Calculated properties

| crystal | symmetry | system | theory | remark | formation energy [eV/atom] | observed |
|---|---|---|---|---|---|---|
| Cu$_{3}$AgSO | R3m, rhombohedral | - | DFT (PBE) | - | -0.2 | - |
| BiSbSe3 | R3m | - | PBE+D3(BJ) | - | -0.3 | - |
| GaAl2P3 | Imm2 | - | DFT (PBE) | - | -0.6 | - |
| ordered BaTi$_{0.5}$Hf$_{0.5}$O$_{3}$ | Fm-3m, cubic | - | MACE-MPA-0 (machine-learned potential) | - | -3.4 | - |
| In$_{5}$GaSe$_{6}$ | Cm, monoclinic | - | r2SCAN+D3(BJ) | - | -0.7 | - |
| ZrWO$_{5}$ | Cc, monoclinic | - | DFT-LDA | - | -3.0 | - |
| TiGe2O6 | C2 | - | DFT (PBEsol) | - | -2.1 | - |
| Be3Y2As4 | P-6m2 | - | rSCAN | - | -0.7 | - |
| ZrSnSe$_{4}$ | C2/m, monoclinic | isolated sheet, layer count 1 | PET-OMAD-S (machine-learned potential) | doubtful: it includes the strain energy of another functional's geometry | -0.8 | - |
| Co$_{2}$Cu$_{2}$Al | I4/mmm, tetragonal | - | PET-OMat-S (machine-learned potential) | - | -0.1 | - |
| CsPt$_{2}$Se$_{3}$ | R-3m, rhombohedral | - | DFT (PBEsol) | - | -0.7 | - |
| thiospinel CuRh$_{2}$S$_{4}$ | - | - | r2SCAN meta-GGA | doubtful: it includes the strain energy of another functional's geometry | -0.6 | - |
| Sc$_{3}$GaO$_{6}$ | R3, rhombohedral | - | optB88-vdW | doubtful: it includes the strain energy of another functional's geometry | -3.3 | - |
| ordered Cd$_{0.25}$Hg$_{0.75}$Te | P-43m, cubic | - | SevenNet-l3i5+D3(BJ) (machine-learned potential) | - | -0.2 | - |
| Ba$_{5}$Si$_{3}$ | P4/ncc, tetragonal | - | MACE-MPA-0 (machine-learned potential) | - | -0.3 | formation enthalpy -339 kJ/mol (give or take 0.054, by Knudsen effusion) |
| ordered Hf$_{0.5}$Zr$_{0.5}$GeO$_{4}$ | I-4, tetragonal | - | DFT-LDA | doubtful: it includes the strain energy of another functional's geometry | -3.0 | - |
| Al$_{2}$InB$_{3}$Sb$_{5}$As | P1, triclinic | - | WC | doubtful: it includes the strain energy of another functional's geometry | 0.3 | - |
| In3GaSb4 | P-43m | - | revTPSS | - | 0.0 | - |
| CuPt-ordered In$_{0.5}$Al$_{0.5}$P | R3m, rhombohedral | - | r2SCAN meta-GGA | doubtful: it includes the strain energy of another functional's geometry | -0.5 | - |
| TiAl$_{2}$ | I4$_{1}$/amd, tetragonal | - | DFT-LDA | doubtful: it includes the strain energy of another functional's geometry | -0.5 | - |
| ordered Ge$_{0.75}$Si$_{0.25}$O$_{2}$ | C2, monoclinic | - | SevenNet-0 (machine-learned potential) | - | -2.0 | - |
| HfTi$_{2}$ | C2/m, monoclinic | - | PET-OMat-S (machine-learned potential) | - | 0.0 | - |
| CuGaI$_{4}$ | C2/m, monoclinic | isolated sheet, layer count 1 | PET-OMat-S+D3(BJ) (machine-learned potential) | - | -0.4 | - |
| ordered Ga$_{0.375}$Al$_{0.625}$As | Cm, monoclinic | - | DFT (PBE) | - | -0.4 | - |
| InSbSe$_{3}$ | R3m, rhombohedral | isolated sheet, layer count 1 | vdW-DF-cx | - | -0.3 | - |
| VMo3 | Cmmm | - | PET-OMAD-S (machine-learned potential) | - | -0.1 | - |
| AlIn3Ga2As6 | P1 | - | DFT (PBE) | - | -0.3 | - |
| ordered Ba$_{0.5}$Sr$_{0.5}$Hf$_{0.75}$Zr$_{0.25}$O$_{3}$ | P-1, triclinic | - | DFT (PBE) | - | -3.4 | - |
| ScInAlGaO6 | R3 | - | MACE-MPA-0 (machine-learned potential) | - | -2.6 | - |
| Ca8P2SbAsI4 | P-1 | - | PET-OMat-S (machine-learned potential) | - | -1.4 | - |
| Hf2Ni8AsP3 | Amm2 | - | revTPSS | doubtful: it includes the strain energy of another functional's geometry | -0.8 | - |
| MoReS$_{3}$Se | Pm, monoclinic | isolated sheet, layer count 1 | DFT-LDA | doubtful: it includes the strain energy of another functional's geometry | -0.7 | - |